Calculated properties

## ordered Sn0.25Si0.25Ge0.5 (space group P3m1), ε_biax = +3% in the (0001) plane, all other strains zero
DFT-LDA results
average nearest-neighbor distance: 2.515 Å
d_min(Si–first shell): 2.521 Å
longest Si bond length in the first coordination shell: 2.609 Å

## chalcopyrite AgGaS2 (space group I-42d), 2 GPa
GGA-PBEsol results
remark: without LO-TO splitting
highest-frequency Γ mode without LO–TO splitting: 366 cm-1
experiment: AgGaS2 (I-42d) at ambient pressure: highest zone-centre phonon = 368.3 cm⁻¹ (E(TO) mode)

## ScCu2GaO4 (space group P312), +3% biaxial strain parallel to (0001)
DFT-LDA results
CBM effective mass: 0.60 m₀

## GeSc2Se2Te2 (space group I-4m2)
r2SCAN meta-GGA results
crystal density: 5.210 g/cm³
average nearest-neighbor distance: 2.779 Å
unit-cell parameter a: 5.782 Å
unit-cell edge length c: 10.98 Å
mean Sc-site bond distance (CN = 6): 2.853 Å